* chalcopyrite-type ZnGeP$_2$, +0.5% equibiaxial strain in (110): r2SCAN meta-GGA (remark: without LO-TO splitting) ω$_{max}$(Γ) 390 cm-1; vs measured: unstrained ZnGeP2 (I-42d): highest zone-centre phonon = 399 cm⁻¹ (optical phonon spectroscopy)